## LaPrNiN2 (Pnma)
r2SCAN meta-GGA results
cell volume per atom: 16.8 Å³/atom

## cubic CdSc2O4 (Fd-3m, cubic), temperature: 300
Boltzmann equation in r2SCAN results
κl,avg at T = 300 K (r²SCAN): 13.6 W/(m·K)
smallest eigenvalue of the κL tensor at 300 K (r2SCAN-BTE): 13.61 W/(m·K)
max/min LTC anisotropy at 300 K (DFT-r2SCAN + BTE): 1.00
average relative linewidth ⟨Γ/ω⟩ at 300 K from the r2SCAN phonon Boltzmann equation: 1.52 %
off-diagonal fraction κOD/κL at 300 K (BTE, r2SCAN): 5.17 %

## trigonal Na5Ca2N (P-3m1, trigonal)
phonons alone in r2SCAN, at 300 K results
r2SCAN electron mean free path at 300 K: 33.7 nm

## hexagonal Tl2S3 (P6_3mc, hexagonal), carriers: both
HSE06 hybrid DFT results
minimum direct CB1–CB2 splitting near the CBM (HSE06, up to 5 eV): 0.00 eV
hole mass mh along the lowest-mass direction with the HSE06 hybrid functional: 0.43 m_e
largest eigenvalue of the HSE06 hole effective mass tensor: 1.87 m_e
assured DOS mass md* for holes from HSE06: 3.68 m_e
hole Fermi surface complexity factor (HSE06): 8.5
assured HSE06 complexity factor for holes: 8.5

## Tl2Ag2HgZn3As4Se12 (P1)
HSE06 hybrid DFT results
calculated E_gap: 2.16 eV

## tetragonal ThNiCuSi2 (I-4m2, tetragonal), (112) surface plane, no spin
GGA-PBEsol results
work function φ: 4.19 eV

## monoclinic Na7Au9S8 (C2, monoclinic)
GGA-PBEsol results
magnetization M: 0.00 Bohr magnetons per atom

## rhombohedral Cu4Co3AlO8 (R-3m, rhombohedral)
r2SCAN+U results
shear modulus μ: 76 GPa
Young's modulus: 203 GPa

## triclinic SrLaTiTaO4N2 (P1, triclinic)
Meep, on r2SCAN with the gap of HSE06 results
efficiency of one zone of a flat lens at a wavelength of 532 nm: 72 %

## triclinic Mg4Sn3O10 (P-1, triclinic)
r2SCAN meta-GGA results
B0: 153 GPa

## cubic Y4MnGa12 (Im-3m, cubic)
r2SCAN meta-GGA results
αV/3 at 300 K (r2SCAN, full QHA): 18.1 ppm/K
proportion of the positive part of the thermal expansion coefficient α at 300 K cancelled by phonons with Grüneisen parameter γ < 0, from the r2SCAN functional: 0.00 %
r2SCAN thermal pressure coefficient in the high-temperature limit: 3.96 MPa/K

## rhombohedral Ba2BiNbO6 (R-3, rhombohedral)
G0W0 with spin-orbit coupling results
calculated E_gap: 3.08 eV
experiment: Ba2BiNbO6 (double perovskite, R-3): band gap 2.8 eV (film, 300 K, UV-vis-NIR absorption)